Simulation summary

## Ga7AlN8 [Cm]
DFT-PBEsol results
theoretical E$_{g}$ (direct): 2.126 eV

## MnZrF$_{6}$ (manganese hexafluorozirconate) [R-3]
PBEsol+U results
remark: doubtful: it relaxed to a cell whose proportions differ from the given one's by over 8%
volume per atom: 14.6 Å3/atom

## W$_{2}$CoNiAl$_{4}$ [P4mm]
DFT-PBEsol results
remark: without LO-TO splitting
ω$_{max}$(Γ): 373 cm-1

## ordered In$_{0.5}$Al$_{0.5}$BAs$_{2}$ [I-42m]
LAK results
theoretical E$_{g}$ (direct): 0.769 eV

## SnPtS$_{2}$Te$_{2}$ [Imm2]
hybrid DFT (HSE06) results
remark: doubtful: it includes the strain energy of another functional's geometry
E$_{form}$: -0.31 eV/atom

## Cs$_{2}$CuCl$_{3}$Br [I4mm]
r2SCAN+D3(BJ) results
E$_{form}$: -1.61 eV/atom

## WNiGa [Cmmm], in the unit cell of WNiAl
SG4 results
theoretical electronic band gap: 0.00 eV

## CaGaSn [P6$_{3}$/mmc], pressurized to 1 GPa
DFT (r2SCAN) results
a: 4.450 Å
cell length c: 17.55 Å
D$_{calc}$: 5.044 g/cm³
mean distance to the closest neighbouring atom: 2.855 Å
min. Ca–1NN distance: 2.956 Å
d$_{max}$ from Ca to its first coordination shell: 3.259 Å

## CO$_{2}$ (carbon dioxide) [P4$_{2}$/mnm], pressurized to 3 GPa
r2SCAN+D3(BJ) results
remark: doubtful: two programs disagree under rVV10
electron effective mass: 0.85 m_e

## HgSnBi2 [P42/mmc]
DFT (r2SCAN) results
remark: doubtful
energy relative to the Fm-3m ordering: 4.218 meV atom⁻¹

## HgIn$_{4}$Sb$_{4}$Se [R3m], under uniaxial strain of +1.6% in the [11-20] direction, other dimensions fixed
PET-OMat-S (machine-learned potential) results
E$_{strained}$ − E$_{unstrained}$: 1.814 meV atom⁻¹
uniaxial tensile stress (negative in compression): 0.981 GPa

## MnS (manganese sulfide) [P4$_{2}$/mnm]
DFT (LDA) results
remark: not the ground state
total magnetic moment per atom: 2.34 μB per atom

## Sn2N2Se [P63/mmc]
SevenNet-l3i5 (machine-learned potential) results
volume per atom: 16.4 Å3/atom

## Sb$_{2}$O$_{3}$ (antimony trioxide) [Cmcm]
HSE06@PBE results
theoretical E$_{g}$ (direct): 2.415 eV
experimental value: Sb2O3 (Pccn): band gap 3.32 eV (powder, UV-Vis diffuse reflectance)

## ordered WSe$_{0.25}$Te$_{1.75}$ [Pm]
r2SCAN+rVV10 results
D$_{calc}$: 9.365 g/cm³
mean distance to the closest neighbouring atom: 2.679 Å
a: 6.084 Å
lattice constant b: 3.514 Å
cell length c: 14.16 Å
angle between the a and c axes of the conventional cell: 90.04 degrees

## LaZn3Al [I4mm]
vdW-DF-C09 results
density of states within about 0.2 eV of the Fermi energy: 0.444 states/eV per atom

## Ge$_{2}$Bi$_{2}$S$_{2}$Te$_{3}$ [R3m], +0.8% biaxial strain parallel to (0001)
DFT (LDA) results
theoretical E$_{g}$ (direct): 0.573 eV

## YNiGe [P6$_{3}$/mmc], in the unit cell of LaNiGe
PBEsol+SOC results
total magnetic moment per atom: 0.00 μB per atom

## 4H-tin disulfide [P6$_{3}$mc], uniaxial strain ∥ [11-20]: -1%
DFT (LDA) results
median optical transition energy E$_{med}$: 5.108 eV

## AgAlO$_{2}$ (silver aluminate) [P6$_{3}$/mmc], +3.6% shear, axes [11-20] and [1-100]
DFT (r2SCAN) results
remark: doubtful: two programs disagree under PBEsol
hole effective mass (harmonic mean over directions): 2.203 m_e

## Ba3Zn2Sn4 [C2/m], +2% biaxial strain in the (001) plane
DFT (r2SCAN) results
density of states within about 0.2 eV of the Fermi energy: 0.234 states/eV per atom
E$_{strained}$ − E$_{unstrained}$: 6.859 meV atom⁻¹
mean in-plane stress (negative in compression): 1.637 GPa

## PdAu$_{2}$ [C2/m], uniaxial strain ∥ [010]: -2.4%
DFT (r2SCAN) results
density of states within about 0.2 eV of the Fermi energy: 0.331 states/eV per atom
uniaxial tensile stress (negative in compression): -1.300 GPa

## Ta$_{3}$Co$_{2}$Ga$_{3}$ [P-62m]
DFT-PBEsol results
E$_{form}$: -0.25 eV/atom

## Nb$_{2}$Ru$_{5}$Al [Pmmm]
DFT (r2SCAN) results
density of states within about 0.2 eV of the Fermi energy: 0.850 states/eV per atom

## W$_{5}$V$_{2}$ [I4/mmm], in the unit cell of Nb$_{5}$V$_{2}$
DFT (r2SCAN) results
mean distance to the closest neighbouring atom: 2.784 Å
avg. 1NN shell distance (W site): 2.894 Å

## Ga6AlN2P5 [Cm]
PET-OMat-S (machine-learned potential) results
incompressibility: 89 GPa

## Pd$_{2}$BiTe [P-6m2]
DFT (r2SCAN) results
a: 4.247 Å
cell length c: 5.687 Å
D$_{calc}$: 10.27 g/cm³
mean distance to the closest neighbouring atom: 2.833 Å
min. Te–1NN distance: 2.831 Å
d$_{max}$ from Te to its first coordination shell: 2.831 Å

## NiZr$_{4}$N$_{5}$ [I4/m]
PET-OMat-S (machine-learned potential) results
VRH shear modulus G: 94.68 GPa
Hill-averaged Young's modulus: 248.9 GPa
second-order elastic constant C$_{11}$: 322.0 GPa
second-order elastic constant C$_{12}$: 191.4 GPa
second-order elastic constant C$_{13}$: 139.9 GPa
second-order elastic constant C$_{33}$: 428.7 GPa

## H$_{8}$N$_{2}$ClF [F-43m]
hybrid DFT (HSE06) results
volume per atom: 8.0 Å3/atom

## SrCaZr$_{3}$O$_{8}$ [Cm]
DFT (r2SCAN) results
electron effective mass: 1.18 m_e

## RbIBr6 [R-3m]
DFT-PBEsol results
volume per atom: 36.6 Å3/atom

## Y$_{7}$LuC$_{3}$N [R3m], pressurized to 3 GPa
DFT (r2SCAN) results
density of states within about 0.4 eV of the Fermi energy: 0.663 states/eV per atom